Calculated properties

Crystal & Space group & Functional & V/N [A^3/atom] & experiment \\
\hline
diamond cubic Si & - & rVV10 & 20.7 & volume = 20.02 Å³/atom (diffraction) \\
Ni$_2$B & I4/mcm & r²SCAN-L & 8.7 & volume = 8.82 Å³/atom (diffraction) \\
UN & Fm$\bar{3}$m & PET-OMat (a learned potential that was trained on PBE), at its own relaxed structure and not DFT's & 14.3 & volume = 14.62 Å³/atom (diffraction) \\
cotunnite (PbCl2) & Pnma & vdW-DF-cx & 25.6 & volume = 25.91 Å³/atom (diffraction) \\